TlPbBr₃ in Cmcm, #63, (110) face, 12.4 Å thin film by r²SCAN+rVV10 → electron affinity (EA) 3.35 eV
CrTi₂Ge₂ in P4/mbm, #127, tungsten substituting for titanium (WTi), sublattice concentration 1/12 by rev-vdW-DF2 → density of electronic states g(E) within roughly 0.4 eV on either side of the Fermi level 0.657 states/eV per atom
Ba₂CuO₄ in I4/mmm, #139, gold substituting for copper (AuCu), sublattice concentration 1/5 by r²SCAN+rVV10 (remark: doubtful: it includes the strain energy of another functional's geometry) → substitutional energy 0.51 eV
Pd4Au3In2 in C2/m by SevenNet-l3i5 (machine-learned potential) → lowest Γ-point phonon frequency excluding acoustic modes (imaginary reported as negative) 43.02 1/cm
CrMo₂CN₂ in P6̄m2, #187, phosphorus substituting for nitrogen (PN), sublattice concentration 1/8 by r²SCAN+rVV10 (remark: doubtful: the cells may be in different spin or electronic states, so their differences needn't come from the stated change) → substitutional energy 0.89 eV
PbSnS₂ in P3m1, #156, neutral hydrogen in an interstitial position (Hᵢ), pure-element reservoirs, 36-atom supercell by r²SCAN-L (remark: doubtful: it includes the strain energy of another functional's geometry) → formation enthalpy 1.12 eV
YScPt2 in Fm-3m, Hf substituting for Sc, 1 in 8 by SCAN+rVV10 (remark: doubtful: it includes the strain energy of another functional's geometry) → substitutional energy 0.49 eV
zincblende ZnS in F4̄3m, #216, rhodium substituting for zinc (RhZn), 12.5% Rh doping by DFT (r2SCAN) → calculated E_gap (HOMO-LUMO) 0.407 eV
RbKBrI in P4/mmm, #123, (110) face, 13.8 Å thin film by DFT (r2SCAN) → average distance from each atom to its closest neighbor 3.463 Å, film thickness (nucleus to nucleus) 10.72 Å, smallest interatomic separation 3.407 Å
TlTaF₆ in R3̄, #148, neutral thallium monovacancy (VTl), pure-element reservoirs, 32-atom supercell by DFT-PBEsol → formation enthalpy 4.08 eV
ScB₄ in P4/mbm, #127 by r²SCAN+D3(BJ)-ATM → density of electronic states g(E) within roughly 0.4 eV on either side of the Fermi level 0.127 states/eV per atom
Fe₂Pd₆Ag, (001) film, roughly 8 angstroms thick, using the ordered phase's crystallographic axes, outermost iron atoms replaced by nickel by PBEsol+SOC → E_vac − EF 4.85 eV
BaCO₃ in Imm2, #44, nitrogen substituting for oxygen (NO) (4-fold site), sublattice concentration 1/18 by hybrid DFT (HSE06) (remark: doubtful) → calculated largest energy gap near the Fermi level 3.471 eV
Sc₂Ni₁₂P₇ in P6̄, #174, neutral scandium monovacancy (VSc) (18-fold site), pure-element reservoirs, 42-atom supercell by hybrid DFT (HSE06) (remark: doubtful: it includes the strain energy of another functional's geometry) → formation enthalpy 4.31 eV
CdAlSbSe in R3m, (11-20) surface, 19.5 Å film by hybrid DFT (HSE06) → calculated minimum direct band gap 1.578 eV
CaAg₂GeF₈ in Cmmm, #65 by DFT (LDA) → electron effective mass 0.57 m_0
TaSe₂, antimony substituting for tantalum (SbTa) in a sheet, sublattice concentration 1/12 by MACE-MPA-0 (machine-learned potential) → substitutional energy 2.72 eV
RbLiH₂Cl₄ in I222, #23 by revM06 → calculated VBM–CBM gap 7.80 eV
Ag2BiO3 in Pnn2, Au substituting for Ag (3-fold site), 1 in 8 by HSEsol (remark: doubtful) → calculated largest energy gap near the Fermi level 2.060 eV; vs measured: undoped Ag2BiO3 (orthorhombic Pnn2): band gap 1.25 eV (ceramic, spectroscopic ellipsometry)
Fe₅CoPd₂Pt₂ in Pmm2, #25 by EAM (force field) → shear modulus (VRH average) 50.61 GPa, E_Hill 138.5 GPa, highest zone-center phonon frequency of the computed cell 259.1 1/cm, Fe₅CoPt₄–Fe₅CoPd₄ mixing energy (Pmmm endmembers as reference) 11.99 meV/atom, Poisson's ratio νH in the Hill approximation 0.369, longitudinal acoustic velocity (polycrystalline average) 4.449 km/s
YbPdIr in Imma, #74 by DFT (r2SCAN) → volumetric mass density 14.79 g/cc, unit-cell edge length b 5.343 Å, unit-cell edge length c 7.743 Å, average distance between Pd and its 6 nearest neighbours 2.676 Å
Rb₂KAu₃Bi₂ in R3̄m, #166, tellurium substituting for bismuth (TeBi), sublattice concentration 1/8 by DFT-PBEsol (remark: doubtful) → substitutional energy -0.48 eV
Y₂N in I4₁/amd, #141 by DFT-PBEsol → density of electronic states g(E) within roughly 0.4 eV on either side of the Fermi level 0.859 states/eV per atom
SrCuAs in I4₁md, #109, neutral copper monovacancy (VCu), pure-element reservoirs, 54-atom supercell by DFT-PBEsol → formation enthalpy 0.27 eV